Formula	Space group	Case	Functional	Remark	Result	experiment
tetragonal Ru₃Ni₂Al₅	P4/mmm	-	optB88-vdW	-	computed band gap 0.0 eV	-
Sn4SSeTe2	R3m	+3.6% biaxial strain in the (11-20) plane	PET-OMat-S (machine-learned potential)	doubtful: the cells may differ in a second way, such as a distortion that only some of them made, so their differences needn't come from the stated change	lowest optical phonon at the zone centre (negative if imaginary) 26.75 cm⁻¹	-
VN	P-62m	on the lattice of TiN	PBEsol	-	computed band gap 0.0 eV	unstrained VN (NaCl type, Fm-3m): band gap 0 eV (a metal, no gap)
orthorhombic WGeSi	Cmmm	-	LDA	-	energy of formation -0.2 eV per atom	-
zincblende InP	F4̄3m	-	RPA@r2SCAN	-	energy of formation -0.3 eV per atom	formation enthalpy -88.7 kJ/mol (298 K)
MgLaPd2Ge	I-4m2	-	PBEsol	-	density of states within about 0.2 eV of the Fermi level 0.667 states/eV per atom; shear modulus (Hill average) 12.04 GPa; Young's modulus (Hill average) 34.68 GPa; elastic constant C11 109.5 GPa; elastic constant C12 89.92 GPa; elastic constant C13 90.74 GPa	-
orthorhombic NbMo₅PtIr	Pmm2	-	PBEsol	-	volume 15 Å³ per atom	-
AlB2-type TaB₂	P6/mmm	-2% uniaxial strain parallel to [112̄0]	PET-MAD-S 1.6 (machine-learned potential)	-	energy relative to the unstrained cell 5.165 meV/atom; uniaxial stress, positive in tension -9.046 GPa	-
TaNbZn2	P4/mmm	-	r²SCAN	-	resistivity from phonons at 300 K (in the basal plane) 9.004 μΩ cm; resistivity from phonons at 300 K (along c) 35.46 μΩ cm; electron-phonon coupling constant λ 0.382; electrons' mean free path at 300 K 10.49 nm	-
monoclinic NiGa₂S₄	C2/m	uniaxially strained by -4.5% along [010], zero transverse strain	PBE0	-	net moment 0.0 μB per atom	-
monoclinic Zn₂Ge₃O₈	C2/m	-	N12-SX	-	computed band gap 4.4 eV	-
cubic Cs₂KAlCl₆	Fm3̄m	-	RS-DDH	-	computed band gap 7.9 eV	-
Rb2SCl4IBr	I4mm	-	HSE06	-	computed smallest direct gap 2.413 eV	-
CuPS3	P42/mnm	-	r²SCAN	-	volume 21 Å³ per atom	-
L12 PdCu₃	Pm3̄m	at 3 GPa	MEAM (force field)	-	volume 12 Å³ per atom	PdCu3 (Pm-3m) at ambient pressure: volume 12.56 Å³/atom (diffraction)
orthorhombic YAgTe₂	P2₁2₁2₁	-	r2SCAN+D3(BJ)-ATM+SOC	-	energy of formation -1.1 eV per atom	-
rhombohedral HfSnPtSe₆	R3	-	vdW-DF3-opt2	-	volume 25 Å³ per atom	-
triclinic Rb₂Na₂ZrS₃Se	P1	in the unit cell of Cs₂Na₂ZrS₃Se	r²SCAN	-	mean distance to the nearest neighbour 2.728 Å; mean distance from the Rb site to its first shell of neighbours 3.816 Å	-
monoclinic RbNa₂Sc₃S₆	Cm	in the unit cell of RbNa₂Sc₃Se₆	HSE12	doubtful: a control may not isolate what it is meant to, or may not be quite as described	lowest optical phonon at the zone centre (negative if imaginary) 72.52 cm⁻¹	-
PbHg4Se4Te	I-4m2	on the lattice of CdHg4Se4Te	PBEsol	-	lowest optical phonon at the zone centre (negative if imaginary) -28.68 cm⁻¹	-
cubic Co₂Si	Fm3̄m	-	PBEsol	-	volume 12 Å³ per atom	Co2Si (Pnma): volume 10.89 Å³/atom (diffraction)
hexagonal KBC	P6₃/mmc	-	AM05	doubtful: the gap is so narrow that the bands may be crossed or inverted	computed smallest direct gap 0.817 eV	-
Mg2ScCu	F-43m	-	r2SCAN+SOC	-	volume 19 Å³ per atom	-
monoclinic CsZnInBr₄Cl₂	C2	-	PBEsol	-	volume 34 Å³ per atom	-
orthorhombic Hf₄CN₃	Pmmm	-	r²SCAN	-	resistivity at 300 K 15 μΩ cm	-
tetragonal RbK₂ReO₄	I4̄	biaxial ε∥ = +0.8%, (001) plane	HSE06	-	lattice constant a 6.326 Å; lattice constant c 7.976 Å; density 4.306 g/cm³; mean distance to the nearest neighbour 2.169 Å; shortest distance from Re to its first shell of neighbours 1.810 Å; longest distance from Re to its first shell of neighbours 1.810 Å	-
orthorhombic MgSiAs₂	Pna2₁	-	r²SCAN	-	lowest optical phonon at the zone centre (negative if imaginary) 66.22 cm⁻¹; mean electronic relative permittivity 8.591; long-wavelength refractive index (mean over directions) 2.931	-
trigonal Y₃GeTe₂	P3̄m1	-	HISS+SOC	-	density of states within about 0.2 eV of the Fermi level 0.290 states/eV per atom	-
tetragonal Cs₂Sr₂PBi	P4mm	+3% equibiaxial strain in (100), other strain components zero	r²SCAN	-	computed band gap 1.2 eV	-
trigonal RhCu₄Al₃	P3m1	-	MS2	-	density of states within about 0.2 eV of the Fermi level 0.343 states/eV per atom	-
orthorhombic InGaAl₃Sb₅	Imm2	-	HSE06	-	computed smallest direct gap 1.292 eV; hole mass (harmonic mean over directions) 0.164 m_e; shear modulus (Hill average) 31.01 GPa; Young's modulus (Hill average) 77.87 GPa; Poisson's ratio (Hill average) 0.256; Vickers hardness (empirical estimate) 4.682 GPa	-
Ga4AlAs3N2	C2	at 16 GPa	r²SCAN	-	volume 15 Å³ per atom	-